DFT results

DFT-r2SCAN run on tetragonal Ti2NbSi (No. 86) finished: formation energy = -0.5 eV per atom
GW (G0W0@r²SCAN) run on monoclinic Cs2Ca3Br8 (No. 12) finished: calculated band gap = 7.4 eV
DFT-r2SCAN run on wurtzite beryllium oxide (No. 186) finished: bulk modulus = 225 GPa; vs observed: bulk modulus = 220 GPa (room temperature or extrapolated to static limit)
DFT-r2SCAN run on (100)-oriented monoclinic IrSb2 surface (No. 14) finished: surface energy = 1.1 J/m²
r²SCAN+rVV10 run on Ga2AlPSe3 (Cm) finished: calculated band gap = 1.1 eV
r²SCAN+U fit to orders run on CaCrF6 (R-3) finished: magnon bandwidth by the fit to orders = 1 meV, Curie-Weiss temperature by the fit to orders = 3 K, mean-field Curie temperature by the fit to orders = 3.0 K, spin-wave stiffness by the fit to orders = 4 meV Å²
DFT-r2SCAN run on BaAl4O7 (C2/c), (31-1) surface finished: surface energy = 1.2 J/m²
DFT-r2SCAN run on C14 Laves phase ScTc2 (No. 194), face: (1 0 0), rich: Tc finished: surface energy of the lowest termination of (100) at the Tc-rich limit = 2.01 J/m²
DFT-r2SCAN run on (041)-oriented MAB phase manganese aluminum boride surface (No. 65) finished: work function = 4.6 eV
r²SCAN+DMFT at 600 K, paramagnetic run on Y2Ru2O7 (Fd-3m) finished: largest instantaneous local moment along one axis by DMFT = 2.03 μB, paramagnet's largest lasting local moment along one axis by DMFT = 1.62 μB, gap of the paramagnet by DMFT = 0.0 eV
DFT-r2SCAN run on (11-21)-oriented beta-diniobium nitride surface finished: surface energy = 2.4 J/m²
DFT-r2SCAN run on tetragonal Ca2FeCoB2 (No. 115) finished: volume = 18 Å³ per atom
PBEsol+DMFT at 600 K with a fixed double counting run on Fe3Co (P4/mmm) finished: magnetic ions' share of the states at the poorer edge of the gap by DMFT, taken as 0 if there is no gap or a wide band sets it = 0.00 %, mean lasting moment of the Fe atoms by DMFT = 2.00 μB
DFT-r2SCAN run on rhombohedral LiMoN2 (No. 160) (remark: the magnetic order is undecided) finished: magnetic moment = 0.1 μB per atom
DFT-r2SCAN run on cubic Y2O3 (Ia-3) finished: shear modulus = 66 GPa, Young's modulus = 173 GPa; vs observed: shear modulus = 67 GPa, Young's modulus = 174 GPa (ceramic)
DFT-r2SCAN run on hexagonal Ca3(BO3)As (No. 194) finished: bulk modulus = 70 GPa
DFT-r2SCAN run on (001)-oriented tetragonal Zr5BN4 surface (No. 87) finished: surface energy = 1.6 J/m²
DFT-HSE06 run on LiGaSe2 (Pna21) finished: calculated band gap = 3.2 eV; vs observed: band gap = 3.66 eV (at 80 K, from the optical absorption edge, on a single crystal)
DFT-r2SCAN run on triclinic Li2SbS3 (No. 2) finished: volume = 22 Å³ per atom
DFT-r2SCAN run on NaCl-type ThGe finished: volume = 28 Å³ per atom; vs observed: volume = 27.72 Å³/atom (diffraction)
DFT-HSE06 run on c-Zr3N4 (I-43d) finished: calculated band gap = 1.6 eV; vs observed: band gap = 1.6 eV (cubic Th3P4 type, direct; spectroscopy combined with theory, soft X-ray spectroscopy)
DFT-r2SCAN run on rhombohedral LaThN2 (No. 166) finished: bulk modulus = 155 GPa
DFT-r2SCAN run on orthorhombic MoFeP (No. 62) finished: shear modulus = 154 GPa, Young's modulus = 390 GPa
DFT-r2SCAN run on (301)-oriented tetragonal BaNi8As4 surface (No. 87), spin-unpolarized finished: work function = 4.2 eV